First-principles data

Crystal  Symmetry  System  Method  Volume per atom [Å³/atom]  experimental value
orthorhombic TiW  Imma  -  EAM (force field)  17  -
NaGe3P3  Pmc21  -3% biaxial strain in the (001) plane  PET-OMat-S+D3(BJ) (machine-learned potential)  21  unstrained NaGe3P3 (Pmc21): volume = 22.51 Å³/atom (93 K, diffraction)
Cs2CuF6  Fm-3m  -4.5% biaxial strain in the (001) plane  PW91  20  unstrained Cs2CuF6 (Fm-3m): volume = 19.41 Å³/atom (diffraction)
ZrPbSi3Ge5  P1  -  PET-OMat-S (machine-learned potential)  22  -